DFT results

formula  space group  case  functional  remark  result  observed
Co3Cu2Ni3  P4mm, no. 99  -  MACE-MPA-0 (machine-learned potential)  -  volume 11.2 Å³ per atom  -
GaSe  -  sheet  PBE+D3(BJ)  -  E_vac − E_CBM 3.79 eV  -
BC2N  Pmm2  -  PET-OMat-S (machine-learned potential)  -  formation enthalpy -0.21 eV atom⁻¹  -
GeSe2Sn  Cm, no. 8  -  PET-OMat-S (machine-learned potential)  doubtful: it includes the strain energy of another functional's geometry  energy relative to the ordered Pmc21 structure 1.532 meV atom⁻¹  -
Ge3Si2Sn  Imm2, no. 44  -  LDA  -  formation enthalpy 0.04 eV atom⁻¹  -
Ba2O6TiZr  P4/mmm, no. 123  -2% (110) biaxial strain  rigid-ion Morse (force field)  -  volume 13.5 Å³ per atom  -
Mo2SSe3  -  sheet, -3% uniaxial strain along a shortest lattice vector  HSE06@PBE  -  calculated smallest valence-to-conduction band gap at the same k-point 2.065 eV  -
Cd4GeO8Si  P3m1, no. 156  -  AM05  -  volume 13.7 Å³ per atom  -
Heusler AlFe2V  -  under uniaxial strain of -4.5% in the [001] direction  LDA  -  volume 10.7 Å³ per atom  -
CdMg2S4Zn  Pm, no. 6  -  GGA-PBEsol  -  wavenumber of the lowest-lying optical phonon at the Brillouin zone centre (negative if imaginary) 52.42 1/cm  -
Al2N7Sc5  C2/m, no. 12  -  GGA-PBEsol  doubtful: the gap is so narrow that the bands may be inverted  electron effective mass m* 0.28 m₀  -
C5HfNNb3Ti2  Cm, no. 8  -  GGA-PBEsol  -  volume 10.8 Å³ per atom  -
Na2Mn2AsSb  P4mm  -  MACE-MPA-0 (machine-learned potential)  not the ground state; doubtful: it relaxed to a cell whose proportions differ from the given one's by over 8%  volume 22.1 Å³ per atom  -
CrNb4Si3  I4/mcm, no. 140  -  GGA-PBE  -  formation enthalpy -0.59 eV atom⁻¹  -
CuAl2-type chromium diantimonide  I4/mcm, no. 140  FM  LDA  -  magnetic moment 0.66 μB/atom  CrSb2 (I4/mcm): saturation moment per atom 0.4 μB (saturation moment)
ScNbH2  Pmmm  +3.6% biaxial strain in the (100) plane, other dimensions held  GGA-PBE  -  wavenumber of the lowest-lying optical phonon at the Brillouin zone centre (negative if imaginary) 138.0 1/cm  -
CoFe6MnNi2  P4mm, no. 99  -  GGA-PBEsol  doubtful  mean density of states in a window of roughly ±0.2 eV centred on EF 1.160 states/eV per atom; spin polarization near EF 8.44 %; largest single-site spin moment (m_max) 2.368 Bohr magnetons  -
CsCdBr3 (cesium cadmium tribromide)  Pm-3m, no. 221  lattice fixed to that of CsPbBr3  r²SCAN  doubtful  orientationally averaged effective hole mass (harmonic average) 1.605 m₀  -
HfSnS4  Imma  -1.5% biaxial strain in the (010) plane  GGA-PBE  -  longest Sn–X distance (X = first-shell neighbor) 2.637 Å; strain perpendicular to the (010) plane 0.821 %  -
AlB2P3  P3m1, no. 156  under uniaxial strain of -1% in the [0001] direction  HSE06@PBE  -  calculated VBM–CBM gap 1.06 eV  -
NbO6Sr2Ti  P4/mmm, no. 123  -  GGA-PBE  -  lattice parameter along the a axis 4.007 Å; c lattice constant 8.004 Å; density ρ 5.324 g/cc; average nearest-neighbor distance ⟨dNN⟩ 2.147 Å  -
MgZn3O4  Pmm2  +1.6% uniaxial strain along [100], other dimensions held  HSE06  -  calculated VBM–CBM gap 2.81 eV  Mg0.25Zn0.75O (alloy, wurtzite, P63mc): band gap 3.8 eV (film, 300 K, optical absorption)
rocksalt scandium(III) nitride  -  -  r²SCAN  -  volume 11.5 Å³ per atom  volume 11.46 Å³/atom (diffraction)
ScBN2  Cm  -  GGA-PBE  -  wavenumber of the lowest-lying optical phonon at the Brillouin zone centre (negative if imaginary) -490.0 1/cm  -